First-principles data

r²SCAN run on vanadium diphosphide (C2/m, #12) finished: volume per atom = 14 Å³ per atom
r2SCAN+rVV10 run on CsMo3Se3 (P63/m) finished: volume per atom = 25 Å³ per atom
r²SCAN run on chalcopyrite copper aluminum diselenide finished: volume per atom = 22 Å³ per atom [measured: volume 21.54 Å³/atom (diffraction)]
r²SCAN run on La3BeCrS7 (P63, #173) finished: volume per atom = 22 Å³ per atom
r²SCAN run on YGa3 (P63/mmc, #194) finished: volume per atom = 19 Å³ per atom
HSE run on AgCuHgSnS4 (I-4, #82) finished: volume per atom = 23 Å³ per atom
optB86b-vdW run on beta-GaS (P63/mmc) finished: volume per atom = 22 Å³ per atom [measured: volume 21.57 Å³/atom (diffraction)]
r2SCAN+rVV10 run on Nb3B2 (P-3m1, #164) finished: volume per atom = 14 Å³ per atom
r2SCAN+rVV10 run on La3Ni4 (Cmcm, #63) finished: volume per atom = 20 Å³ per atom
r²SCAN run on Ge2Te3 (C2/m, #12) finished: volume per atom = 39 Å³ per atom
r2SCANh run on Ga2Si3O8 (P-1, #2), NM calculation finished: volume per atom = 14 Å³ per atom
r2SCANh run on ordered In0.75Al0.25N (Cm, #8) finished: volume per atom = 14 Å³ per atom
rev-vdW-DF2 run on Pr4Ge2Cl3 (P-3m1) finished: volume per atom = 28 Å³ per atom
r²SCAN run on NaNbN2 (R-3m, #166) finished: volume per atom = 12 Å³ per atom
r²SCAN run on Sr2Pd3As3 (Immm, #71) finished: volume per atom = 21 Å³ per atom
r²SCAN run on Ni3Zn5 (Cmmm) finished: volume per atom = 12 Å³ per atom
r2SCAN+rVV10 run on SrNi2Si (P63/mmc, #194) finished: volume per atom = 18 Å³ per atom
r²SCAN run on SrCdBi2 (I4/mmm, #139) finished: volume per atom = 32 Å³ per atom
PBE0 run on KZrF5 (P-1, #2) finished: volume per atom = 14 Å³ per atom [measured: volume 13.64 Å³/atom (293 K, diffraction)]
r2SCAN+rVV10 run on Sc3Te2S2 (C2/m, #12) finished: volume per atom = 23 Å³ per atom
optB86b-vdW run on Y3Ge2 (P4/mbm, #127) finished: volume per atom = 24 Å³ per atom
r²SCAN run on Sc2GeTe4 (C2/m, #12) finished: volume per atom = 30 Å³ per atom
r²SCAN run on strontium zinc tantalate (P-3m1, #164) finished: volume per atom = 13 Å³ per atom
r²SCAN run on Sr5Cr5O14 (R-3m, #166) finished: volume per atom = 13 Å³ per atom